Task: estimate the r2SCAN result for Mg$_{6}$TeS$_{4}$Se (Cm).
Answer: mean electron effective mass 0.25 m_e

Task: estimate the r²SCAN+D4 result for Si4Se7S (P3m1).
Answer: volume 21.3 Å³/atom

Task: estimate the HISS result for CuTl$_{3}$P$_{2}$Te$_{2}$ (P$\bar{4}$m2).
Answer: volume 28.7 Å³/atom

Q: What does r²SCAN+D3(BJ) give for MgTl$_{2}$Se$_{4}$ (R$\bar{3}$m)?
A: The density is 6.316 g/cm³, the mean distance to the nearest neighbour is 2.632 Å, the lattice constant a is 4.127 Å, the lattice constant c is 40.04 Å and the mean distance from the Tl site to its 4 nearest neighbours is 2.674 Å.

Task: estimate the optB86b-vdW result for Pb2CaMoO6 (C2/m).
Answer: hole mass (harmonic mean over directions) 0.780 m_e

Task: estimate the PBEsol result for W$_{3}$Mn (Cmmm).
Answer: density of states within about 0.2 eV of the Fermi level 0.666 states/eV per atom, mean Fermi velocity 4.679 10⁵ m/s, spin polarisation near the Fermi level 29.51 % and largest spin moment on one atom 1.667 μB

Q: What does PET-OMat-S (machine-learned potential) give for Mn$_{2}$Al$_{3}$In (Fmmm)?
A: The shear modulus (Hill average) is 63.62 GPa, the Young's modulus (Hill average) is 160.2 GPa, the highest zone-centre vibration of the computed cell is 371.2 cm⁻¹, the energy of mixing from MnAl2 and MnIn2 in the P4/mmm structure is 47.73 meV/atom, the Poisson's ratio (Hill average) is 0.259 and the longitudinal speed of sound in a polycrystal is 6.318 km/s.

Task: estimate the MACE-MPA-0 (machine-learned potential) result for CaVSb$_{2}$ (R3m) (remark: doubtful: it relaxed to a cell whose proportions differ from the given one's by over 8%).
Answer: volume 26.3 Å³/atom

Q: What does SevenNet-l3i5 (machine-learned potential) give for Al3Ga2N4As (R3m) (remark: doubtful: it relaxed to a cell whose proportions differ from the given one's by over 8%)?
A: The lowest optical phonon at the zone centre (negative if imaginary) is 50.79 cm⁻¹.

Task: estimate the BLYP+U result for Be3HgS3Se (P3m1).
Answer: mean electron effective mass 0.29 m_e

Task: estimate the MACE-MPA-0 (machine-learned potential) result for MoNiAl$_{2}$ (Fm$\bar{3}$m) (+1% isotropic strain within the (001) plane).
Answer: energy relative to the unstrained cell 1.540 meV/atom and mean in-plane stress, positive in tension 1.891 GPa

Q: What does optB86b-vdW give for Ba$_{3}$Hf$_{3}$Sb$_{2}$P$_{4}$ (P$\bar{1}$) (remark: doubtful: it includes the strain energy of another functional's geometry)?
A: The formation energy is -1.03 eV/atom.

Q: What does vdW-DF3-opt1 give for CuAgWS$_{4}$ (I222)?
A: The volume is 21.9 Å³/atom.

Q: What does r2SCAN give for PbSr3S4 (P4/mmm) (on the lattice of BaSr3S4) (remark: doubtful: two programs disagree under PBEsol)?
A: The lowest optical phonon at the zone centre (negative if imaginary) is -68.88 cm⁻¹.

Q: What does PBEsol give for LiHfIrPb (F-43m) (remark: without LO-TO splitting)?
A: The highest zone-center phonon frequency is 360 cm-1.

Task: estimate the GFN1-xTB (tight binding) result for TlGa4AlP6 (P3m1).
Answer: shear modulus (Hill average) 32.73 GPa, Young's modulus (Hill average) 83.45 GPa, elastic constant C11 109.5 GPa, elastic constant C12 39.71 GPa, elastic constant C13 33.43 GPa and elastic constant C33 124.5 GPa

Q: What does PET-MAD-S 1.6 (machine-learned potential) give for Al$_{5}$As$_{4}$Sb (I$\bar{4}$) (+1.6% axial strain in the [001] direction)?
A: The volume is 24.3 Å³/atom.

Task: estimate the r2SCAN result for GeSi$_{9}$ (R3m).
Answer: mean electron effective mass 0.26 m_e

Q: What does PET-MAD-S 1.6 (machine-learned potential) give for Ag$_{4}$In$_{3}$GaO$_{8}$ (P$\bar{3}$m1)?
A: The elastic constant C44 is 8.18 GPa and the Poisson's ratio (Hill average) is 0.391.

Task: estimate the r2SCAN result for Ga$_{3}$Al$_{2}$As$_{4}$Sb (R3m).
Answer: formation energy -0.43 eV/atom

Q: What does rev-vdW-DF2 give for 2H-WS2 (P63/mmc) (+0.75% uniaxial strain along [11-20]) (remark: without LO-TO splitting)?
A: The highest zone-center phonon frequency is 429 cm-1.
When unstrained WS2 (P63/mmc) is measured, the highest zone-centre phonon is 438.3 cm⁻¹ (powder, 300 K, infrared reflectance).

Q: What does AM05 give for ZrSnTe (P4/nmm)?
A: The volume is 23.6 Å³/atom.

Q: What does HSE06 give for ZnNiSb$_{2}$ (P$\bar{3}$m1)?
A: The density of states within about 0.2 eV of the Fermi level is 0.333 states/eV per atom and the mean Fermi velocity is 6.793 10⁵ m/s.

Q: What does HISS give for K$_{2}$TeBr$_{4}$I$_{2}$ (I4/m) (remark: without LO-TO splitting)?
A: The highest zone-center phonon frequency is 176 cm-1.